| compound | space group | system | method | remark | result | measured |
|---|---|---|---|---|---|---|
| FeCoTe2 | - | nanosheet, biaxial in-plane strain ε = +1.5% | MACE-MPA-0 (machine-learned potential) | - | ΔE vs. the undeformed cell 2.176 meV/atom; avg. in-plane σ<sub>2D</sub> (tension > 0) 0.655 N/m | - |
| ZnPb<sub>2</sub>SnO<sub>5</sub> | P3m1, no. 156 | - | rev-vdW-DF2 | - | cell volume per atom 16.0 Å3/atom | - |
| AlB<sub>2</sub>N<sub>2</sub>Sb | Cm, no. 8 | - | PBE+D4 | doubtful: the gap is so narrow that the bands may be crossed or inverted | calculated E<sub>g</sub> (direct) 0.263 eV | - |
| Pb<sub>3</sub>GeO<sub>5</sub> | I4/mcm, no. 140 | - | DFT (PBEsol) | - | E<sub>f</sub> -1.28 eV atom⁻¹ | - |
| GeSiN2 | P3m1 | - | WC | doubtful: it includes the strain energy of another functional's geometry | E<sub>f</sub> -0.58 eV atom⁻¹ | - |
| AlB2-type VB<sub>2</sub> | - | - | DFT (r2SCAN) | - | incompressibility 295 GPa | bulk modulus 322 GPa |
| wurtzite AlP | - | - | LAK | - | cell volume per atom 20.8 Å3/atom | - |
| MoSSe | P-6m2, no. 187 | (0001) plane strained biaxially by -2.25%, remaining dimensions unchanged | GFN1-xTB (tight binding) | doubtful: it relaxed to a cell whose proportions differ from the given one's by over 8% | calculated E<sub>g</sub> (direct) 0.817 eV | - |
| NaTl-type LiZn | Fd-3m | - | DFT (PBEsol) | - | D<sub>calc</sub> 4.319 g/cm³; average nearest-neighbor distance ⟨d<sub>NN</sub>⟩ 2.624 angstrom; lattice constant a 6.059 angstrom; average distance from the Zn site to its 8 nearest neighbors 2.624 angstrom | a = 6.222 Å (NaTl type (B32)) |
| RbAu<sub>3</sub>Se<sub>2</sub> | P-3m1, no. 164 | - | revPBE | - | hole effective mass m<sub>h</sub>* harmonically averaged over directions 0.583 m₀ | - |
| MnZnSe<sub>2</sub> | P3m1, no. 156 | (11-20)-plane biaxial strain: -2.4% | DFT (PBE) | - | net spin moment 1.25 μ_B/atom | - |
| In<sub>5</sub>ScN<sub>6</sub> | Cm, no. 8 | - | DFT (PBE) | - | conduction-band effective mass 0.08 m₀ | - |
| NiZnGa<sub>2</sub> | P-3m1, no. 164 | under 4 GPa | DFT (PBEsol) | - | volume change -3.993 % | - |
| SrTiN<sub>2</sub> | P4/nmm, no. 129 | under 20 GPa | AM05 | - | calculated E<sub>g</sub> (direct) 0.511 eV | SrTiN2 (P4/nmm) at ambient pressure: band gap 1.63 eV (polycrystal, optical absorption edge) |
| MgMnTe<sub>2</sub> | P-4m2, no. 115 | - | DFT-LDA | - | net spin moment 0.00 μ_B/atom | - |
| Mg<sub>2</sub>SnCdO<sub>4</sub> | I4mm, no. 107 | - | DFT (PBEsol) | - | conduction-band effective mass 0.28 m₀ | - |